Formula & Space group & Case & Theory & Remark & Result & experiment \\
\hline
monoclinic Cd₂Zn₂S₃Se & Pm, no. 6 & - & DFT (PBE) & - & lowest optical phonon at the zone centre (negative if imaginary) 34.45 cm⁻¹ & - \\
orthorhombic Ge₃Si₅ & Amm2, no. 38 & -2% biaxial strain in the (100) plane & DFT (PBEsol) & - & energy relative to the unstrained cell 10.01 meV/atom; mean in-plane stress, positive in tension -3.874 GPa & - \\
alpha-Ti & P63/mmc & - & DFT (PBE) & - & volume 17.4 Å³ per atom & volume = 17.66 Å³/atom (diffraction) \\
orthorhombic antimony telluride & Pnma, no. 62 & - & PBE+D3(BJ) & - & electron effective mass 0.20 electron masses & - \\
orthorhombic AlB₇N₈ & Imm2, no. 44 & - & MACE-MPA-0 (machine-learned potential) & doubtful: it includes the strain energy of another functional's geometry & formation energy -1.06 eV per atom & - \\
rhombohedral PdAu & R-3m, no. 166 & +0.75% biaxial strain in the (0001) plane & DFT (PBEsol) & - & lattice constant a 2.839 Å; lattice constant c 13.62 Å; density 15.90 g/cm³; mean distance to the nearest neighbour 2.800 Å; shortest distance from Au to its first shell of neighbours 2.800 Å; longest distance from Au to its first shell of neighbours 2.839 Å & - \\
rock-salt cerium monoxide & - & - & DFT (PBEsol) & without LO-TO splitting & highest zone-center phonon 377 cm⁻¹ & - \\
monoclinic ZrPtAs₂Cl₂ & P2/m, no. 10 & at 6 GPa & PBE+D3(BJ) & - & density of states within about 0.2 eV of the Fermi level 0.328 states/eV per atom & - \\
Co3GaN & Pm-3m & on the lattice of Cr3GaN & PET-OMat-S (machine-learned potential) & - & shear modulus (Hill average) 74.19 GPa; Young's modulus (Hill average) 189.6 GPa; elastic constant C11 265.0 GPa; elastic constant C12 80.47 GPa; elastic constant C44 64.09 GPa; Poisson's ratio (Hill average) 0.278 & - \\
Co3Ni2Si10 & I4/mmm & - & MACE-MPA-0 (machine-learned potential) & - & lowest optical phonon at the zone centre (negative if imaginary) 96.30 cm⁻¹ & - \\
TiBi & Fm-3m & on the lattice of ScBi & DFT (PBEsol) & without LO-TO splitting & highest zone-center phonon 161 cm⁻¹ & - \\
rhombohedral LaScY₂O₆ & R3, no. 146 & on the lattice of LaScBi2O6 & r2SCAN+rVV10 & - & computed smallest direct gap 4.385 eV & - \\
rhombohedral bismuth scandate & R3m, no. 160 & on the lattice of BiRuO3 & DFT (PBEsol) & - & computed band gap 2.47 eV & - \\
orthorhombic HfPbSi₂O₈ & Imm2, no. 44 & at 5 GPa & SCAN & - & electron effective mass 0.31 electron masses & - \\
hexagonal Ta₃SnS₆ & P6₃/mcm, no. 193 & - & DFT (PBE) & - & density of states within about 0.4 eV of the Fermi level 0.256 states/eV per atom & - \\
orthorhombic LiBiI₄ & Imma, no. 74 & +1% biaxial strain in the (001) plane & r2SCAN meta-GGA & - & volume 39.6 Å³ per atom & - \\